Calculated properties

CaSn2Sb2 (space group P-3m1) by PET-OMAD-S (machine-learned potential) (remark: without LO-TO splitting) → highest optical phonon frequency at Γ 116 1/cm
ordered Mg0.5Zn0.5 (space group P-6m2), biaxially strained by +1.5% in the (0001) plane by PBE+D4 (remark: without LO-TO splitting) → highest optical phonon frequency at Γ 261 1/cm
ordered Mg0.75Zn0.25S (space group Pm-3m) by PET-OMat-S (machine-learned potential) (remark: without LO-TO splitting) → highest optical phonon frequency at Γ 301 1/cm
CuAu-ordered Ga2PAs (space group P-4m2), -3% biaxial strain in the (001) plane by DFT (PBE) (remark: without LO-TO splitting) → highest optical phonon frequency at Γ 355 1/cm
HfSiC2 (space group P3m1) by PET-OMat-S+D3(BJ) (machine-learned potential) (remark: without LO-TO splitting) → highest optical phonon frequency at Γ 878 1/cm
β-LiAl (space group Fd-3m) by DFT (PBE) (remark: without LO-TO splitting) → highest optical phonon frequency at Γ 380 1/cm
FeAlO3 (space group R32), at a pressure of 2 GPa by PET-OMat-S (machine-learned potential) (remark: without LO-TO splitting) → highest optical phonon frequency at Γ 675 1/cm
Bi2Te3, sheet by DFT (PBEsol) (remark: without LO-TO splitting) → highest optical phonon frequency at Γ 148 1/cm
Cu4SnN4 (space group P-43m) by PET-OMat-S (machine-learned potential) (remark: without LO-TO splitting) → highest optical phonon frequency at Γ 572 1/cm
ordered In0.5Al0.5P0.5As0.5 (space group R3m), biaxially strained by +3% in the (0001) plane by GFN1-xTB (tight binding) (remark: without LO-TO splitting) → highest optical phonon frequency at Γ 330 1/cm
ordered SrBr1.5I0.5 (space group P-6m2) by PET-OMAD-S+D3(BJ) (machine-learned potential) (remark: without LO-TO splitting) → highest optical phonon frequency at Γ 188 1/cm
rutile TiO2 (space group P42/mnm), biaxially strained by -1.5% in the (001) plane by DFT (PBEsol) (remark: without LO-TO splitting) → highest optical phonon frequency at Γ 823 1/cm [expt.: unstrained TiO2 (P42/mnm): highest zone-centre phonon 828 cm⁻¹ (300 K, polarised Raman)]